Mo in Im-3m, (110) surface, 4.5 Å film / PET-OMAD-S (machine-learned potential) / specific surface energy: 2.88 J m-2 [measured: Mo (Im-3m): mean surface energy = 1.96 J/m² (solid-vapor, at the melting point)]
rhombohedral ordered Si0.5Ge0.5(10-10) slab in No. 166, H-capped slab of thickness 6.9 Å / GGA-PBE / slab thickness between the outermost non-H nuclei: 5.767 Å / d_min (non-H atoms only): 2.360 Å
Co, (0001) film, about 12 Å thick / GGA-PBE / net magnetization: 1.66 μB per atom
orthorhombic Ag2 Ba1 Se4 Sn1(010) slab in No. 23, film thickness 7.4 Å / PET-OMAD-S (machine-learned potential) / specific surface energy: 0.23 J m-2
ordered In0.5Ga0.5P0.5As0.5, slab cut parallel to the (11-20) plane, thickness t ≈ 8 Å (ordered-cell indices), Sb substitution at the outermost As sites / r2SCAN+rVV10 / conduction band minimum below the vacuum level: 3.74 eV
orthorhombic ordered Sc0.625Al0.375N in No. 35, neutral aluminum monovacancy (site 1 of 2), cell size N_atoms = 32 / LAK (remark: doubtful: the moment doesn't fit the electron count, so bands are partly filled on this k-mesh) / total spin magnetic moment of the cell: 1.939 Bohr magnetons / maximum local spin moment: 0.225 Bohr magnetons
trigonal N2 V1 Zr1 in No. 164, neutral zirconium monovacancy, (0001) biaxial strain ε = -4.5% (indexed on the ordered crystal's axes), 36 atoms per cell, elemental reference states / GGA-PBEsol / energy of formation: 2.07 eV
Rb2PbCl6 in Fm-3m / HSEsol / calculated widest gap in the density of states around E_F: 3.393 eV / calculated highest occupied to lowest unoccupied eigenvalue gap: 2.358 eV
goethite (HFeO2) in Pnma / GGA-PBE / maximum local spin moment: 3.665 Bohr magnetons [measured: ordered moment = 4 μB (α (goethite), for Fe)]
rhombohedral ordered Ge0.125Si0.875 in No. 146, arsenic dopant on a silicon site (site 1 of 3), -1.5% (0001) biaxial strain ({111} of the parent cubic lattice), 1 out of 28 replaced / LDA / density of states within about 0.4 eV of the Fermi energy: 0.195 states/eV per atom
cubic Al12 Mo1 in No. 204 / LDA / density of states within about 0.4 eV of the Fermi energy: 0.318 states/eV per atom
anti-NiAs-type niobium(III) nitride, carbon dopant on a nitrogen site, site fraction 1/18 / LDA (remark: doubtful: it includes the strain energy of another functional's geometry) / ΔE_sub: 2.16 eV
In2AlN2P in P3m1, As substituting for P (next to 3 Al and 1 In), 1 in 6 / GGA-PBEsol / cell parameter a: 3.606 Å / c-axis lattice parameter: 17.93 Å / ⟨d⟩ from the doped site to its 4 NNs: 2.418 Å / volume change per atom: 0.679 %
rhombohedral magnesium metastannate in No. 160, aluminum dopant on a tin site, 1 in every 7, with +2% equibiaxial strain parallel to (0001) in the ordered crystal's frame / rev-vdW-DF2 / cell parameter a: 3.333 Å / c-axis lattice parameter: 21.60 Å / ⟨d⟩ from the doped site to its 6 NNs: 2.044 Å / volume change per atom: -2.203 %
orthorhombic In1 N3 Sc1 Y1 in No. 44 / r2SCAN+D3(BJ)-ATM / elastic Debye temperature θ_D: 598.5 K
orthorhombic ordered TiTa0.5Nb0.5Al6 in No. 47, neutral titanium monovacancy, vs. pure elements, 32 atoms/cell / r²SCAN / energy of formation: 2.98 eV
monoclinic Cd5 Hg1 S6 in No. 8, neutral cadmium monovacancy (site 3 of 5), vs. pure elements, 24 atoms/cell / GGA-PBEsol / energy of formation: 3.83 eV
SrGaAl2Si in P-3m1, (11-20) surface, 6.3 Å film / r²SCAN / work function φ: 3.51 eV
rutile vanadium(IV) oxide(001) slab in No. 136, film thickness 4.3 Å / r²SCAN / ionisation energy: 5.34 eV
LiSb in P4/mmm, neutral Sb-on-Li antisite, 32-atom cell, Li-rich / TPSS (remark: doubtful: it includes the strain energy of another functional's geometry) / energy of formation: 2.69 eV
tetragonal Al2 Mo1 in No. 123, neutral aluminum-on-molybdenum antisite defect, cell size N_atoms = 36 / GGA-PBE / density of states within about 0.4 eV of the Fermi energy: 0.408 states/eV per atom
Mg3P2 in P-3m1, (11-20) surface, 12.4 Å film / PBE+D3 / calculated band gap: 0.97 eV [measured: bulk Mg3P2 (Ia-3): band gap = 1.6 eV (approximate value)]
In2GaAl2Sb5 in Imm2 / MACE-MPA-0 (machine-learned potential) / VRH shear modulus G: 21.60 GPa / Young's modulus (Voigt–Reuss–Hill average): 56.06 GPa / isotropic Poisson ratio (VRH): 0.298 / Vickers hardness (empirical model): 3.261 GPa
cubic Al1 Mo1 Ti2 in No. 225 / PW91 / density of states within about 0.2 eV of the Fermi energy: 0.706 states/eV per atom / average v_F: 3.149 10⁵ m/s
monoclinic Ge3 Sb2 Se3 Te3 in No. 8 / GGA-PBEsol / average volume per atom: 27.0 Å3/atom
CoB in Pnma / GGA-PBEsol / average volume per atom: 7.6 Å3/atom [measured: volume = 7.86 Å³/atom (diffraction)]
trigonal ordered W0.75Mo0.25S0.5Se1.5 in No. 156, iodine dopant on a sulfur site (next to 3 Mo), site fraction 1/6 / PBE+D3(BJ) / cell parameter a: 3.256 Å / c-axis lattice parameter: 25.52 Å / ⟨d⟩ from the doped site to its 3 NNs: 2.762 Å / volume change per atom: 1.667 %
Sn4Ge10SiC in Pm / r²SCAN / density of states within about 0.4 eV of the Fermi energy: 0.130 states/eV per atom
rhombohedral C2 Si1 Ta1 in No. 160 / PET-OMat-S (machine-learned potential) / formation energy: 0.06 eV per atom
Ga4SbAs3 in P-43m / MACE-MPA-0 (machine-learned potential) / aggregate shear-wave velocity V_S: 2.315 km s⁻¹ / elastic Debye temperature θ_D: 262.1 K
trigonal tritin tetranitride in No. 159, oxygen dopant on a nitrogen site (site 4 of 4), site fraction 1/16 / r²SCAN / cell parameter a: 9.132 Å / c-axis lattice parameter: 6.663 Å / ⟨d⟩ from the doped site to its 3 NNs: 2.090 Å / volume change per atom: 1.456 %
trigonal ordered MoSe1.5Te0.5 in No. 156, neutral selenium monovacancy (site 1 of 3), cell size N_atoms = 24 / PBE+D3(BJ) / calculated highest occupied to lowest unoccupied eigenvalue gap: 0.000 eV